DFT results

| formula | symmetry | case | expt. | method | remark | result |
|---|---|---|---|---|---|---|
| Y3GaN | Pm-3m, #221 | -0.8% uniaxial strain along [001] | - | GGA-PBEsol | - | phonon-limited basal-plane resistivity at room temperature 25.13 micro-ohm cm; phonon contribution to the c-axis resistivity at room temperature 25.07 micro-ohm cm; λ 0.229; mean free path of electrons at room temperature 9.313 nm |
| SrPd2Ge2 | I4/mmm, #139 | - | - | r²SCAN | - | phonon-limited basal-plane resistivity at room temperature 35.48 micro-ohm cm; phonon contribution to the c-axis resistivity at room temperature 25.59 micro-ohm cm; λ 0.770; mean free path of electrons at room temperature 4.098 nm |
| CaAu5Zn | I-4m2 | on the lattice of SrAu5Zn | - | GGA-PBEsol | - | phonon-limited basal-plane resistivity at room temperature 19.69 micro-ohm cm; phonon contribution to the c-axis resistivity at room temperature 26.50 micro-ohm cm; λ 0.442; mean free path of electrons at room temperature 7.730 nm |
| MoGaSb | I4mm, #107 | on the lattice of MoAlSb | - | GGA-PBEsol | doubtful | phonon-limited basal-plane resistivity at room temperature 40.26 micro-ohm cm; phonon contribution to the c-axis resistivity at room temperature 34.26 micro-ohm cm; λ 0.119; mean free path of electrons at room temperature 17.71 nm |
| CoCuAl4 | R-3m, #166 | on the lattice of PtCuAl4 | - | r²SCAN | - | phonon-limited basal-plane resistivity at room temperature 10.69 micro-ohm cm; phonon contribution to the c-axis resistivity at room temperature 16.67 micro-ohm cm; λ 0.401; mean free path of electrons at room temperature 9.070 nm |
| LaGa6Al | P4/mmm | - | - | r²SCAN | - | phonon-limited basal-plane resistivity at room temperature 13.70 micro-ohm cm; phonon contribution to the c-axis resistivity at room temperature 74.78 micro-ohm cm; λ 0.712; mean free path of electrons at room temperature 6.491 nm |
| HfNbCS | P-6m2, #187 | - | - | r²SCAN | - | phonon-limited basal-plane resistivity at room temperature 29.06 micro-ohm cm; phonon contribution to the c-axis resistivity at room temperature 83.84 micro-ohm cm; λ 0.713; mean free path of electrons at room temperature 3.821 nm |
| YAu2Zn3 | P6/mmm, #191 | - | - | r²SCAN | - | phonon-limited basal-plane resistivity at room temperature 51.92 micro-ohm cm; phonon contribution to the c-axis resistivity at room temperature 18.58 micro-ohm cm; λ 0.908; mean free path of electrons at room temperature 6.413 nm |
| Hf2V3Rh | R-3m, #166 | - | - | r²SCAN | - | phonon-limited basal-plane resistivity at room temperature 27.35 micro-ohm cm; phonon contribution to the c-axis resistivity at room temperature 19.94 micro-ohm cm; λ 0.190; mean free path of electrons at room temperature 10.20 nm |
| Nb2W3C2N3 | P-6m2 | - | - | r²SCAN | - | phonon-limited basal-plane resistivity at room temperature 43.55 micro-ohm cm; λ 0.356; mean free path of electrons at room temperature 5.404 nm |
| Y5Mg | P-6m2, #187 | - | - | GGA-PBEsol | doubtful | phonon-limited basal-plane resistivity at room temperature 156.6 micro-ohm cm; phonon contribution to the c-axis resistivity at room temperature 334.7 micro-ohm cm; λ 1.119; mean free path of electrons at room temperature 1.089 nm |
| WC-type VN | P-6m2 | - | VN (Fm-3m): electron–phonon coupling constant = 0.54 (by McMillan's formula, Coulomb parameter 0.11); VN (cubic (A1), Fm-3m): resistivity = 86 μΩ cm; VN (fcc, Fm-3m): resistivity = 85 μΩ cm | GGA-PBEsol | doubtful | phonon-limited basal-plane resistivity at room temperature 18.70 micro-ohm cm; phonon contribution to the c-axis resistivity at room temperature 19.54 micro-ohm cm; λ 0.076; mean free path of electrons at room temperature 31.20 nm |
| TaNb3Mo2C3 | P3m1 | - | - | r²SCAN | - | phonon-limited basal-plane resistivity at room temperature 25.25 micro-ohm cm; phonon contribution to the c-axis resistivity at room temperature 23.34 micro-ohm cm; λ 0.374; mean free path of electrons at room temperature 7.059 nm |
| Cs | R-3m, #166 | - | Cs (Im-3m): resistivity = 20.5 μΩ cm (polycrystal, 293 K, handbook value); Cs (bcc, Im-3m): resistivity = 20 μΩ cm (293 K) | GGA-PBEsol | - | phonon-limited basal-plane resistivity at room temperature 24.40 micro-ohm cm; phonon contribution to the c-axis resistivity at room temperature 23.56 micro-ohm cm; λ 0.169; mean free path of electrons at room temperature 12.88 nm |
| Ru2GaP | P4/mmm, #123 | on the lattice of Ru2AlP | - | r²SCAN | - | phonon-limited basal-plane resistivity at room temperature 5.553 micro-ohm cm; phonon contribution to the c-axis resistivity at room temperature 8.341 micro-ohm cm; λ 0.241; mean free path of electrons at room temperature 22.59 nm |
| BaRhCu2 | R-3m, #166 | - | - | r²SCAN | - | phonon-limited basal-plane resistivity at room temperature 11.55 micro-ohm cm; phonon contribution to the c-axis resistivity at room temperature 50.22 micro-ohm cm; λ 0.239; mean free path of electrons at room temperature 11.54 nm |
| YPd2Al3 | P6/mmm | on the lattice of YCu2Al3 | - | r²SCAN | - | phonon-limited basal-plane resistivity at room temperature 16.27 micro-ohm cm; phonon contribution to the c-axis resistivity at room temperature 10.20 micro-ohm cm; λ 0.410; mean free path of electrons at room temperature 10.17 nm |
| HfV5 | P-3m1, #164 | - | - | GGA-PBEsol | doubtful | phonon-limited basal-plane resistivity at room temperature 143.9 micro-ohm cm; phonon contribution to the c-axis resistivity at room temperature 97.76 micro-ohm cm; λ 2.222; mean free path of electrons at room temperature 0.783 nm |
| CoAl4 | I4/mmm, #139 | - | - | r²SCAN | - | phonon-limited basal-plane resistivity at room temperature 7.237 micro-ohm cm; phonon contribution to the c-axis resistivity at room temperature 10.11 micro-ohm cm; λ 0.310; mean free path of electrons at room temperature 13.59 nm |
| CaRuCoAs2 | I-4m2 | - | - | r²SCAN | - | phonon-limited basal-plane resistivity at room temperature 48.17 micro-ohm cm; phonon contribution to the c-axis resistivity at room temperature 49.27 micro-ohm cm; λ 0.596; mean free path of electrons at room temperature 3.933 nm |
| Zr2ZnAl3 | R-3m, #166 | - | - | r²SCAN | - | phonon-limited basal-plane resistivity at room temperature 20.94 micro-ohm cm; phonon contribution to the c-axis resistivity at room temperature 22.71 micro-ohm cm; λ 0.135; mean free path of electrons at room temperature 11.42 nm |
| CaAgGa3 | I-4m2, #119 | on the lattice of CaMgGa3 | - | GGA-PBEsol | - | phonon-limited basal-plane resistivity at room temperature 16.23 micro-ohm cm; phonon contribution to the c-axis resistivity at room temperature 17.75 micro-ohm cm; λ 0.433; mean free path of electrons at room temperature 8.856 nm |
| TiRhSn | P63/mmc, #194 | on the lattice of TiRhGe | - | r²SCAN | - | phonon-limited basal-plane resistivity at room temperature 30.22 micro-ohm cm; phonon contribution to the c-axis resistivity at room temperature 9.775 micro-ohm cm; λ 0.479; mean free path of electrons at room temperature 5.563 nm |
| W2Rh2CuAl3 | P4mm, #99 | - | - | r²SCAN | - | phonon-limited basal-plane resistivity at room temperature 40.53 micro-ohm cm; phonon contribution to the c-axis resistivity at room temperature 104.5 micro-ohm cm; λ 0.388; mean free path of electrons at room temperature 4.006 nm |
| In2GaTe3 | P-3m1, #164 | - | - | r²SCAN | - | phonon-limited basal-plane resistivity at room temperature 36.02 micro-ohm cm; phonon contribution to the c-axis resistivity at room temperature 34.16 micro-ohm cm; λ 0.734; mean free path of electrons at room temperature 4.775 nm |
| Sc4SnN2Se | P-6m2, #187 | - | - | r²SCAN | - | phonon-limited basal-plane resistivity at room temperature 18.96 micro-ohm cm; λ 0.278; mean free path of electrons at room temperature 7.276 nm |
| RhPdCu6 | P4/mmm, #123 | - | - | r²SCAN | - | phonon-limited basal-plane resistivity at room temperature 7.469 micro-ohm cm; phonon contribution to the c-axis resistivity at room temperature 6.853 micro-ohm cm; λ 0.233; mean free path of electrons at room temperature 15.15 nm |
| Mg5Y3 | I4/mmm, #139 | on the lattice of Mg5Sc3 | - | GGA-PBEsol | - | phonon-limited basal-plane resistivity at room temperature 53.39 micro-ohm cm; phonon contribution to the c-axis resistivity at room temperature 45.96 micro-ohm cm; λ 0.356; mean free path of electrons at room temperature 3.939 nm |
| Ba2ZnSi | R3m | on the lattice of Ba2AuSi | - | r²SCAN | doubtful | phonon-limited basal-plane resistivity at room temperature 97.05 micro-ohm cm; phonon contribution to the c-axis resistivity at room temperature 183.1 micro-ohm cm; λ 0.411; mean free path of electrons at room temperature 5.622 nm |
| V4AlC2P | P-6m2, #187 | - | - | r²SCAN | - | phonon-limited basal-plane resistivity at room temperature 14.44 micro-ohm cm; phonon contribution to the c-axis resistivity at room temperature 68.06 micro-ohm cm; λ 0.171; mean free path of electrons at room temperature 10.86 nm |
| YTaSb | P4/nmm, #129 | on the lattice of YHfSb | - | GGA-PBEsol | - | phonon-limited basal-plane resistivity at room temperature 27.50 micro-ohm cm; phonon contribution to the c-axis resistivity at room temperature 57.16 micro-ohm cm; λ 0.308; mean free path of electrons at room temperature 6.012 nm |
| Y3Pd2Cu | P4/mmm, #123 | - | - | r²SCAN | - | phonon-limited basal-plane resistivity at room temperature 16.54 micro-ohm cm; phonon contribution to the c-axis resistivity at room temperature 27.02 micro-ohm cm; λ 0.399; mean free path of electrons at room temperature 6.796 nm |